Crystal  Space group  Theory  Result  experimental value
intermetallic Mn5Ni8Cu3Ga4  #107  DFT (r2SCAN)  maximum on-site magnetic moment 3.74 μB; volume magnetization μ0M 1.11 T; absolute spin polarisation at the Fermi level 6 %; ferromagnetic stabilization energy relative to the lowest competing magnetic order 7 meV per magnetic atom  -
NaFeO2 (sodium ferrite)  #122  r2SCAN+U  maximum on-site magnetic moment 3.70 μB; volume magnetization μ0M 0.00 T; ferromagnetic stabilization energy relative to the lowest competing magnetic order -281 meV per magnetic atom  NaFeO2 (R-3m): saturation moment per atom = 1.25 μB (in a saturating field, pulsed-field magnetization to 25 T); NaFeO2 (β, Pna21): ordered moment = 4.2 μB (for Fe, 290 K)